Simulation summary

InGa₃AlP₅ (Cm), (010) face, 5.9 Å thick film by HSE12 => calculated band gap 1.4 eV
InGa3AsSb3 (R3m), (11-20) surface, 10.8 Å film by HISS => calculated smallest direct gap 1.271 eV
CrMoCN (P3m1) by HSE06 hybrid DFT => density of states within about 0.2 eV of the Fermi level 0.286 states/eV per atom
Fe9Co2Pt (P4/mmm), neutral Pt-on-Fe antisite (next to 4 Co and 10 Fe), 24-atom cell by HSE06 hybrid DFT => density of states within about 0.4 eV of the Fermi level 0.315 states/eV per atom, spin polarisation near the Fermi level -31.84 %, net spin moment of the cell 59.23 μB, largest spin moment on one atom 3.216 μB
Ti₃TaC₃ (Cmcm) by PET-OMAD-S (machine-learned potential) => volume 11 Å³/atom
SrPtAu₁₁ (P1̄), Pd_{Au} (next to 11 Au, 1 Pt and 1 Sr), on 1 of 22 sublattice sites by r2SCAN meta-GGA => lattice constant a 5.664 Å, lattice constant b 7.143 Å, lattice constant c 7.188 Å, mean distance from the doped site to its 13 nearest neighbours 3.049 Å, change in volume per atom -0.537 %
MgZn2O3 (C2221), (110) surface, 8.6 Å film by HSE06 hybrid DFT => calculated smallest direct gap 2.938 eV [measured: MgZn2O3 (alloy, P63mc): band gap = 3.99 eV (film, optical transmission)]
BaAg₂Bi₂ (P1̄), Pb_{Ag} (6-fold site), on 1 of 12 sublattice sites by r2SCAN meta-GGA => density of states within about 0.4 eV of the Fermi level 0.315 states/eV per atom
TaNb₆MoC₄ (P3m1), neutral V_{Mo}, 48-atom simulation cell by r2SCAN meta-GGA => mean outward shift of the defect site's first shell of neighbours 0.040 Å, largest shift of a host atom 0.095 Å
Fe3Co3Ni (P1), Cu substituting for Co (next to 4 Co, 6 Fe and 4 Ni), 1 in 12 by DFT (PBEsol) => substitution energy 0.3 eV
La2Cu2GeSn (P-6m2) by r2SCAN meta-GGA => volume 24 Å³/atom
PdNi5 (P-3m1) by WC => density of states within about 0.4 eV of the Fermi level 1.477 states/eV per atom, spin polarisation near the Fermi level -67.53 %, largest spin moment on one atom 0.733 μB
TaNbCo₈Al₂ (P3m1), neutral V_{Co} (site 2 of 4), 36-site supercell, all Δμ = 0 relative to the elemental phases by DFT (PBEsol) => formation energy 2.2 eV
Hf₂GeSb (P6₃/mmc), neutral V_{Ge}, 32-atom simulation cell by TM => density of states within about 0.4 eV of the Fermi level 0.509 states/eV per atom
In6Se7S (R-3m), middle pair by r²SCAN+rVV10 => density of states within about 0.4 eV of the Fermi level 0.169 states/eV per atom
CaYPd₈B₂ (P3̄1m), neutral Y_{Pd} (13-fold site), 36-site supercell, all Δμ = 0 relative to the elemental phases by r2SCAN meta-GGA => formation energy 1.0 eV
Ca4Bi2Sb (I-42d), In substituting for Bi, 1 in 8 by r2SCAN meta-GGA => substitution energy 0.7 eV
Ba4SrTa4O15 (P-3m1) by SevenNet-l3i5 (machine-learned potential) => formation energy -3.0 eV/atom
Mo3Al8 (C2/m) by r2SCAN meta-GGA (remark: doubtful: the average over energy may be far from the value at the Fermi level itself, and can even change the other way) => density of states within about 0.4 eV of the Fermi level 0.164 states/eV per atom
Hf5S8Se2 (C2/m), sheet, 2 layers by mTASK => ionization potential 6.5 eV
K₂Na₂SeTe (P4mm) by PBEsol+D3(BJ) => calculated widest gap near the Fermi level 1.824 eV, calculated gap between filled and empty levels 1.824 eV
Mg₃InLa₂PtLi (Cm) by DFT (PBEsol) => volume 24 Å³/atom
Ba₂HgAsP (Cmc2₁) by r2SCAN meta-GGA => electron effective mass 0.17 m_e
BaSi2 (P6/mmm), W substituting for Si, 1 in 24 by HSE06 hybrid DFT => density of states within about 0.4 eV of the Fermi level 0.367 states/eV per atom